formula; space group; method; remark; result; expt.
ScBiCaBaO6; F-43m, cubic; HSE06; -; theoretical minimum direct energy gap 3.78 eV; -
Li5BiS4; R-3m; HSE06; -; theoretical minimum direct energy gap 2.15 eV; -
SnLiTeI; P4/nmm, tetragonal; HSE06; -; theoretical minimum direct energy gap 0.59 eV; -
ZnLiBO3; C222_1, orthorhombic; r²SCAN; -; theoretical minimum direct energy gap 4.19 eV; -
NiK2P2; Pnma, orthorhombic; HSE06; -; theoretical minimum direct energy gap 2.25 eV; -
Bi2O5Se; Cmc2_1, orthorhombic; HSE06; -; theoretical minimum direct energy gap 3.34 eV; -
PbGeF8; P4_2/m, tetragonal; r²SCAN; -; theoretical minimum direct energy gap 2.34 eV; -
PtPbS3; Pnma, orthorhombic; HSE06; -; theoretical minimum direct energy gap 1.23 eV; -
AlLiO2; I-42d, tetragonal; r2SCANh; -; "theoretical minimum direct energy gap 7.06 eV; density 2.74 g/cm^3; energy relative to the most stable decomposition products 35 meV atom⁻¹"; AlLiO2 (γ, P41212): density 2.55 g/cm³
RbBr2Cl; P4/mmm, tetragonal; HSE06; -; theoretical minimum direct energy gap 2.94 eV; -
β-PbF2; -; r2SCANh; -; "theoretical minimum direct energy gap 5.82 eV; theoretical E_gap with SO coupling 5.27 eV; density 7.88 g/cm^3; energy relative to the most stable decomposition products -197 meV atom⁻¹"; band gap 5.84 eV (298 K, reflectance), band gap 5.0 eV (CaF2 type, approximate), density 7.79 g/cm³ (fluorite, 300 K, X-ray density)
Ba12Cr10O31B2; R3, rhombohedral; r2SCAN+U; -; theoretical minimum direct energy gap 1.42 eV; -
BeLi2H4; Fd-3m, cubic; r²SCAN; -; theoretical minimum direct energy gap 4.95 eV; -
TaCs2O2N; Cmcm, orthorhombic; HSE06; -; theoretical minimum direct energy gap 3.74 eV; -
Bi2Sr3Si3O12; P-3, trigonal; HSEsol; -; "theoretical minimum direct energy gap 4.64 eV; theoretical E_gap with SO coupling 4.09 eV; density 5.40 g/cm^3; energy relative to the most stable decomposition products 49 meV atom⁻¹"; -
ZrBe2Ca2N4; R-3m, rhombohedral; HSE06; -; theoretical minimum direct energy gap 2.58 eV; -
CdCs2I2Cl4; P4/mmm, tetragonal; HSE06; -; theoretical minimum direct energy gap 2.62 eV; -
AuOCl; Pmmn, orthorhombic; optB86b-vdW; -; theoretical minimum direct energy gap 0.75 eV; -
Nb2TiNd2O10; P2_1/c, monoclinic; r2SCAN+rVV10; 4f levels left out; theoretical minimum direct energy gap 2.77 eV; -
SrOHCl; P6_3mc, hexagonal; r2SCAN+rVV10; -; theoretical minimum direct energy gap 5.68 eV; -
RbCsO; R3m, rhombohedral; r2SCAN+rVV10; -; theoretical minimum direct energy gap 2.01 eV; -
LuBaRbF6; P-6, hexagonal; HSE06; -; "theoretical minimum direct energy gap 8.76 eV; density 6.09 g/cm^3"; -
TaNaCs2S4; Cmc2_1, orthorhombic; HSE06; -; theoretical minimum direct energy gap 3.73 eV; -
CdTiI6; R3; HSE06; -; theoretical minimum direct energy gap 1.72 eV; -